DFT results

Formula, Symmetry, Case, Theory, Result, expt.
GaMg8Te6Se3, P1, -, G0W0 with spin-orbit coupling, calculated bandgap energy 1.6 eV, -
MgB2C2, R-3c, -, r²SCAN, G 105 GPa; Young's modulus 259 GPa, -
Zn2Ta9Mg4NaB24, P6/mmm, -, r²SCAN, heat of formation -0.5 eV atom⁻¹, -
TiVN, I-4m2, (100) surface, r²SCAN, work function φ 3.3 eV, -
HgTiTeO6, R3, -, r²SCAN, bulk modulus B 154 GPa, -
Ti5O6, Cc, -, r²SCAN+U, crystal density 4.75 g cm⁻³; energy relative to competing phases 41 meV/atom, "TiO1.20 (alloy, cubic, Fm-3m): density = 4.803 g/cm³ (298 K, macroscopic density, quenched from 1000 C, vacancy-containing)"
Re3B4, Cmcm, neutral rhenium monovacancy, r²SCAN with the RPA's correction, RPA-corrected vacancy formation energy of the least electronegative element 4.85 eV, -
K3SbO, P-1, interstitial hydrogen, "the study of a defect (r²SCAN+rVV10, against HSE06's band edges)", "defect formation energy for a midgap Fermi level, minimized over the allowed atomic chemical potentials 1.01 eV", -
As2O3, P21, -, G₀W₀@r²SCAN (with r²SCAN's spin-orbit coupling added), calculated spin-orbit-corrected G0W0 minimum direct gap 5.44 eV; calculated G0W0+SOC direct–fundamental gap difference 0.11 eV, -
AgTe3, Im-3m, (211) surface plane, r²SCAN+rVV10, work function φ 4.8 eV, -
Zr2N2Po, P4_2/nmc, -, r²SCAN, heat of formation -1.5 eV atom⁻¹, -
Be3Zn2MgTe6, I-42d, -, HSE, calculated bandgap energy 2.9 eV, -
AlSiS3, R-3, (0001) surface plane, r²SCAN+rVV10, VBM depth below vacuum 6.3 eV, -
AlSr3O4F, I4/mcm, -, HSE, volume 14 Å^3/atom, -
β-uranyl sulfate, P2_1/c, -, r²SCAN, volume 16 Å^3/atom, volume = 15.08 Å³/atom (diffraction)
Sn3Zr5O, P6_3/mcm, (11-22) surface plane, r²SCAN, work function φ 3.8 eV, -
Sc12KTe15, P-62m, -, r²SCAN+rVV10, volume 30 Å^3/atom, -
VTi3O4, Pm-3n, -, r²SCAN, magnetization M 0.1 μB/atom, -
Cd3Mg3Ag4Li2F18, P4/mbm, -, r²SCAN+rVV10, crystal density 5.63 g cm⁻³; energy relative to competing phases 16 meV/atom; cohesive energy per atom 4.03 eV atom⁻¹, -
Zr19Te21, P31m, -, r²SCAN, bulk modulus B 83 GPa, -
ordered Ge0.0625Si0.9375C, P3m1, substitutional boron on the carbon site, "r²SCAN+rVV10, against HSE06's band edges", "acceptor ionization energy 0.69 eV; min(E_T − E_V, E_C − E_T) for the deepest defect level 0.69 eV; E_peak of the acceptor emission 2.12 eV; classical capture barrier 3.75 eV", -
BaGeF6, R-3m, -, r²SCAN+rVV10, bulk modulus B 66 GPa, -
ruthenium diboride, P6_3/mmc, "(10-10) surface plane, slab: large", "learned potential, on a structure that it relaxed and DFT didn't", "E_ads of H2O (MLIP energy and geometry, no DFT relaxation) -0.81 eV; E_ads of NH3 (MLIP energy and geometry, no DFT relaxation) -1.76 eV; E_ads(H2O) − E_ads(NH3) (MLIP energies, MLIP-relaxed geometry, no DFT relaxation) 0.95 eV", -
Cu2Lu2O5, Pna2_1, -, r²SCAN+U+rVV10, heat of formation -2.5 eV atom⁻¹, -
PbSr7S8, P4/mmm, -, r²SCAN+rVV10, volume 27 Å^3/atom, -
BeGeSi29N40, P1, -, r²SCAN, crystal density 3.30 g cm⁻³; cohesive energy per atom 5.93 eV atom⁻¹, -
Be5CN2, I-4m2, -, r²SCANh, calculated direct band gap 3.62 eV; crystal density 2.60 g cm⁻³; energy relative to competing phases 112 meV/atom, -
Hf4Y3KSb2Te2O24, P-3, -, r²SCAN, crystal density 6.29 g cm⁻³; energy relative to competing phases 71 meV/atom; cohesive energy per atom 5.94 eV atom⁻¹, -
Sr4SiTeSe, Cc, -, r²SCAN+rVV10, bulk modulus B 33 GPa, -
Ni4Re2O11, P321, -, r²SCAN+U+rVV10, G 28 GPa; Young's modulus 70 GPa, -
CoGeSb, P2_1/c, (011) surface plane, r²SCAN, work function φ 4.7 eV, -
Mn3Fe3BP2, P-62m, -, r²SCAN, largest site-resolved magnetic moment 2.95 μ_B; μ_0M 1.72 T; magnitude of the spin polarisation P at the Fermi energy 48 %; E(lowest non-FM order) − E(FM) 36 meV per magnetic atom, -